With PBEsol, we obtain for FePt3Cd2 (P4/mmm, no. 123) a C13 of 157.3 GPa, a C33 of 244.8 GPa, a C44 of 77.78 GPa, a highest spin magnetic moment among all atomic sites of 3.050 μB, a Poisson's ratio (Hill) of 0.344 and a speed of sound (longitudinal, polycrystalline) of 4.164 km/s.
With AM05, we obtain for SrHSeBr (P63mc) a C13 of 15.10 GPa, a C33 of 19.52 GPa, a C44 of 10.55 GPa and a Poisson's ratio (Hill) of 0.396.
With r2SCAN+D3(BJ), we obtain for AlPGeS (P3m1, no. 156) (cell parameters taken from AlPSiS) a C13 of 15.26 GPa, a C33 of 38.10 GPa, a C44 of 8.63 GPa and a Poisson's ratio (Hill) of 0.263.
Calculations on PtAg3 (I4/mmm, no. 139) with r²SCAN yield a C13 of 124.0 GPa, a C33 of 161.2 GPa, a C44 of 60.24 GPa, a Poisson's ratio (Hill) of 0.370, a speed of sound (longitudinal, polycrystalline) of 3.804 km/s and an isotropic aggregate VS of 1.727 km/s.
Calculations on WMoNi2 (P4/mmm, no. 123) (cell parameters taken from WMoRu2) with PBEsol yield a C13 of 111.1 GPa, a C33 of 215.5 GPa, a C44 of 109.0 GPa, a Poisson's ratio (Hill) of 0.290, a speed of sound (longitudinal, polycrystalline) of 4.706 km/s and an isotropic aggregate VS of 2.561 km/s.
Calculations on Na3Ba3As2Bi (P-62m) with PBEsol yield a C13 of 19.25 GPa, a C33 of 65.98 GPa, a C44 of 25.39 GPa, a Poisson's ratio (Hill) of 0.216, a speed of sound (longitudinal, polycrystalline) of 3.477 km/s and an isotropic aggregate VS of 2.093 km/s.
With PBEsol, we obtain for BaMgPH (P4/nmm) a C13 of 29.27 GPa, a C33 of 47.48 GPa, a C44 of 30.46 GPa, a Poisson's ratio (Hill) of 0.227, a speed of sound (longitudinal, polycrystalline) of 4.595 km/s and an isotropic aggregate VS of 2.729 km/s.
Calculations on LaHfPO6 (P312, no. 149) (cell parameters taken from LaHfSbO6) with r²SCAN yield a C13 of 27.31 GPa, a C33 of 123.3 GPa, a C44 of 29.66 GPa, a Poisson's ratio (Hill) of 0.282, a speed of sound (longitudinal, polycrystalline) of 5.016 km/s and an isotropic aggregate VS of 2.764 km/s.
Calculations on FGT (Fe3GeTe2) (P63/mmc, no. 194) with rVV10 yield a C13 of 14.87 GPa, a C33 of 55.08 GPa, a C44 of 12.86 GPa, a highest spin magnetic moment among all atomic sites of 2.458 μB and a Poisson's ratio (Hill) of 0.308. In experiments on it, the ordered moment is 1.625 μB (for Fe, saturation moment per Fe at 0 K).
With HSE06, we obtain for TaPd2In (P4/mmm, no. 123) (cell parameters taken from ZrPd2In) a C13 of 79.17 GPa, a C33 of 131.3 GPa, a C44 of 22.66 GPa and a Poisson's ratio (Hill) of 0.367.
With HSE06, we obtain for Hf2C (P-3m1, no. 164) (cell parameters taken from Ta2C) a C13 of 157.0 GPa, a C33 of 489.0 GPa, a C44 of 72.49 GPa, a Poisson's ratio (Hill) of 0.314, a speed of sound (longitudinal, polycrystalline) of 5.295 km/s and an isotropic aggregate VS of 2.755 km/s.
With HSE06, we obtain for GaB2NP2 (P3m1, no. 156) a C13 of 55.60 GPa, a C33 of 425.6 GPa, a C44 of 116.8 GPa, a Poisson's ratio (Hill) of 0.179, an empirically predicted hardness HV of 21.43 GPa and a speed of sound (longitudinal, polycrystalline) of 9.585 km/s.
With PBEsol, we obtain for TiAg (P4/mmm, no. 123) a C13 of 104.5 GPa, a C33 of 194.7 GPa, a C44 of 76.94 GPa, a Poisson's ratio (Hill) of 0.358, a speed of sound (longitudinal, polycrystalline) of 4.779 km/s and an isotropic aggregate VS of 2.248 km/s.
With PBEsol, we obtain for YAl3O6 (R-3, no. 148) a C13 of 67.60 GPa, a C33 of 301.2 GPa, a C44 of 71.61 GPa, a Poisson's ratio (Hill) of 0.255, a speed of sound (longitudinal, polycrystalline) of 8.696 km/s and an isotropic aggregate VS of 4.987 km/s.
With LDA, we obtain for CrVZrN3 (P3m1, no. 156) a C13 of 213.3 GPa, a C33 of 441.9 GPa, a C44 of 198.2 GPa, a highest spin magnetic moment among all atomic sites of 1.733 μB, an E_MAE (easy axis > 0) of -0.006 meV per atom and a Ku of -0.097 MJ/m³.
Calculations on TaAu (P4/mmm) with PBEsol yield a C13 of 185.8 GPa, a C33 of 306.7 GPa, a C44 of 129.9 GPa, a Poisson's ratio (Hill) of 0.334, a speed of sound (longitudinal, polycrystalline) of 4.203 km/s and an isotropic aggregate VS of 2.097 km/s.
Calculations on EuPt (P63/mmc) with HISS yield a C13 of 44.41 GPa, a C33 of 138.2 GPa, a C44 of 26.67 GPa, a highest spin magnetic moment among all atomic sites of 6.979 μB, a Poisson's ratio (Hill) of 0.313 and a speed of sound (longitudinal, polycrystalline) of 3.031 km/s.
Calculations on Sc2SbBi (R-3m, no. 166) with r²SCAN yield a C13 of 48.64 GPa, a C33 of 103.5 GPa, a C44 of 51.01 GPa, a Poisson's ratio (Hill) of 0.258, a speed of sound (longitudinal, polycrystalline) of 4.218 km/s and an isotropic aggregate VS of 2.407 km/s.
With PBEsol, we obtain for Mo2IrCo (P4/mmm) a C13 of 224.6 GPa, a C33 of 507.2 GPa, a C44 of 205.0 GPa, a Poisson's ratio (Hill) of 0.283, a speed of sound (longitudinal, polycrystalline) of 6.200 km/s and an isotropic aggregate VS of 3.412 km/s.
With r²SCAN, we obtain for Hf3V3GeSi2 (P-62m) a C13 of 102.7 GPa, a C33 of 231.1 GPa, a C44 of 130.3 GPa, a highest spin magnetic moment among all atomic sites of 1.532 μB, a Poisson's ratio (Hill) of 0.216 and a speed of sound (longitudinal, polycrystalline) of 5.558 km/s.
With rVV10, we obtain for MgMnSi (P4/nmm, no. 129) a C13 of 53.87 GPa, a C33 of 172.7 GPa, a C44 of 46.66 GPa, a highest spin magnetic moment among all atomic sites of 1.825 μB, an E_MAE (easy axis > 0) of 0.078 meV per atom and a Ku of 0.800 MJ/m³.
With r²SCAN, we obtain for Fe6GaAl (P4/mmm, no. 123) a C13 of 163.2 GPa, a C33 of 183.2 GPa, a C44 of 132.9 GPa, a highest spin magnetic moment among all atomic sites of 2.579 μB and a Poisson's ratio (Hill) of 0.363.
Calculations on hexagonal tantalum diboride with PBEsol yield a C13 of 209.1 GPa, a C33 of 487.0 GPa, a C44 of 232.2 GPa, a Poisson's ratio (Hill) of 0.224, a speed of sound (longitudinal, polycrystalline) of 6.998 km/s and an isotropic aggregate VS of 4.173 km/s.
Calculations on HfZrIr2Co2In2 (P-4m2) with r²SCAN yield a C13 of 142.9 GPa, a C33 of 241.3 GPa, a C44 of 100.6 GPa, a highest spin magnetic moment among all atomic sites of 1.397 μB, a Poisson's ratio (Hill) of 0.312 and a speed of sound (longitudinal, polycrystalline) of 4.680 km/s.
Calculations on Co3AgAl4 (P3m1, no. 156) with r2SCAN+rVV10 yield a C13 of 74.65 GPa, a C33 of 229.4 GPa, a C44 of 44.58 GPa, a highest spin magnetic moment among all atomic sites of 1.839 μB, a Poisson's ratio (Hill) of 0.345 and a speed of sound (longitudinal, polycrystalline) of 5.597 km/s.
With PBEsol, we obtain for FrCrTe2 (R-3m, no. 166) (cell parameters taken from FrCrSe2) a C13 of 72.09 GPa, a C33 of 135.0 GPa, a C44 of 56.15 GPa, a highest spin magnetic moment among all atomic sites of 2.899 μB, a Poisson's ratio (Hill) of 0.339 and a speed of sound (longitudinal, polycrystalline) of 3.802 km/s.
With r²SCAN, we obtain for LiZn2AlSe4 (I-4) (on the lattice of LiCd2AlSe4) a C13 of 19.66 GPa, a C33 of 52.52 GPa, a C44 of 28.86 GPa, a Poisson's ratio (Hill) of 0.198, a speed of sound (longitudinal, polycrystalline) of 3.975 km/s and an isotropic aggregate VS of 2.441 km/s.
Calculations on PbHOBr (P63mc, no. 186) with r²SCAN yield a C13 of 28.53 GPa, a C33 of 66.72 GPa, a C44 of 12.08 GPa, a Poisson's ratio (Hill) of 0.363, a speed of sound (longitudinal, polycrystalline) of 3.023 km/s and an isotropic aggregate VS of 1.403 km/s.
Calculations on Ga6Se5S (P3m1) with r2SCAN+D3(BJ) yield a C13 of 23.05 GPa, a C33 of 18.75 GPa, a C44 of 10.75 GPa and a Poisson's ratio (Hill) of 0.273.
With PBEsol, we obtain for Pt5Mn (P4/mmm, no. 123) (remark: not the ground state) a C13 of 198.9 GPa, a C33 of 332.6 GPa, a C44 of 84.17 GPa, a highest spin magnetic moment among all atomic sites of 3.483 μB, a Poisson's ratio (Hill) of 0.357 and a speed of sound (longitudinal, polycrystalline) of 4.231 km/s.
Calculations on TiPd (P4/nmm, no. 129) with r²SCAN yield a C13 of 131.2 GPa, a C33 of 197.8 GPa, a C44 of 80.40 GPa and a Poisson's ratio (Hill) of 0.353.
With PBEsol, we obtain for Ta4ZrFe5 (P4/mmm, no. 123) (at 6 gigapascals) a C13 of 188.8 GPa, a C33 of 352.4 GPa, a C44 of 65.13 GPa, a highest spin magnetic moment among all atomic sites of 1.020 μB, a Poisson's ratio (Hill) of 0.363 and a speed of sound (longitudinal, polycrystalline) of 5.112 km/s.